Lattice constant c: theory against experiment

YbAgBi (P63mc)
- calculated, r2SCAN: 7.701 Å
- expt.: 7.776 Å (powder XRD)

Al7Te10 (R32)
- calculated, PBE: 18.21 Å
- calculated, PBEsol: 17.89 Å
- expt.: 17.932 Å (crystal structure determination)

Zn2InGaO5 (P63/mmc)
- calculated, PBEsol: 22.41 Å
- calculated, PBE: 22.71 Å
- expt.: 22.52 Å ((1,2)-type)
- expt.: 22.485 Å (single crystal, single-crystal XRD)

PrCu2Sn2 (P4/nmm)
- calculated, PBEsol: 10.58 Å
- expt.: 10.469 Å (CaBe2Ge2 type)

hexagonal close-packed Tm
- calculated, LDA: 5.321 Å
- calculated, HSE06: 5.715 Å
- calculated, r2SCAN: 5.663 Å
- calculated, PBE: 5.528 Å
- calculated, PBEsol: 5.421 Å
- expt.: 5.558 Å (hcp)
- expt.: 5.55 Å (hcp, 298 K)

RbAuF6 (R-3)
- calculated, HSE06: 7.743 Å
- calculated, r2SCAN: 7.559 Å
- expt.: 7.608 Å (powder X-ray diffraction)

Mg3FeAl9Si5 (P-62m)
- calculated, PBE: 7.863 Å
- calculated, r2SCAN: 7.832 Å
- expt.: 7.92 Å (diffraction)

BaPtSn3 (I4mm)
- calculated, r2SCAN: 11.15 Å
- expt.: 11.07 Å (single crystal, single-crystal X-ray diffraction)

tetragonal LaC2 (I4/mmm)
- calculated, LDA: 6.495 Å
- calculated, PBE: 6.574 Å
- calculated, HSE06: 6.547 Å
- calculated, r2SCAN: 6.572 Å
- calculated, r2SCAN+D3: 6.561 Å
- expt.: 6.55 Å (C11, CaC2 type)
- expt.: 6.571 Å (α, tetragonal CaC2 type)
- expt.: 6.572 Å (diffraction)

KAl3(SO4)2(OH)6 (R-3m)
- calculated, PBEsol: 17.11 Å
- calculated, r2SCAN: 17.22 Å
- calculated, PBE: 17.73 Å
- calculated, r2SCAN+rVV10: 16.99 Å
- calculated, HSE06: 17.56 Å
- expt.: 17.27 Å (alunite)
- expt.: 17.38 Å (alunite)
- expt.: 17.39 Å (alunite)

ThNi2Ge2 (I4/mmm)
- calculated, r2SCAN: 9.669 Å
- expt.: 9.677 Å (ThCr2Si2 type)

PdGa5 (I4/mcm)
- calculated, PBEsol: 9.944 Å
- calculated, r2SCAN: 9.927 Å
- expt.: 10.003 Å (diffraction)
- expt.: 9.987 Å (powder XRD)

Fe4Ta4Si7 (I4/mmm)
- calculated, PBE: 5.003 Å
- expt.: 4.976 Å (Co4Zr4Ge7 type)

WGe2 (I4/mmm)
- calculated, LDA: 8.133 Å
- calculated, r2SCAN: 8.181 Å
- calculated, PBE: 8.288 Å
- calculated, PBEsol: 8.196 Å
- calculated, r2SCAN+D3(BJ): 8.145 Å
- expt.: 8.192 Å (powder, diffraction)

SbCl5 (P63/mmc)
- calculated, HSE06+D3: 8.034 Å
- expt.: 7.94 Å (diffraction)
- expt.: 8.01 Å (hexagonal)

NdBi2O4I (P4/mmm)
- calculated, PBEsol: 9.498 Å
- expt.: 9.611 Å (diffraction)